DFT results

CsCl-type VRu, -1.5% isotropic strain within the (110) plane
functional: DFT-PBEsol
lowest optical phonon at the zone centre (negative if imaginary): 92.82 cm⁻¹

BiAsTe2S (space group #10), same cell size and shape as BiSbTe2S
functional: HSE06+D3(BJ)
calculated smallest direct gap: 0.410 eV

MgZn5S2Se4 (space group #8)
functional: MACE-MPA-0 (machine-learned potential)
volume: 23.1 Å³ per atom

PtSSe (space group #12), +2.4% isotropic strain within the (100) plane
functional: r2SCAN+D3(BJ)
energy relative to the unstrained cell: 14.70 meV/atom
mean in-plane stress, positive in tension: 4.539 GPa

CdSiAs2 (space group #115)
functional: PET-OMAD-S (machine-learned potential)
elastic constant C44: 37.24 GPa
Poisson's ratio (Hill average): 0.317
longitudinal speed of sound in a polycrystal: 4.466 km/s
transverse speed of sound in a polycrystal: 2.312 km/s
elastic Debye temperature: 267.6 K

ilmenite NiTiO3, uniaxial ε_[1-100] = +4.5%, ε⊥ = 0
functional: r2SCAN+rVV10
remark: not the ground state
net magnetic moment: 0.40 μB per atom
lab value: unstrained NiTiO3 (R-3): saturation moment per atom = 0.446 μB (in a saturating field, 1.5 K, pulsed-field magnetisation)

Rb2Cd2SnTe4 (space group #12)
functional: mTASK
remark: doubtful
mean electron effective mass: 0.35 electron masses

Ga4SiGeS2 (space group I-4)
functional: MACE-MPA-0 (machine-learned potential)
volume: 22.3 Å³ per atom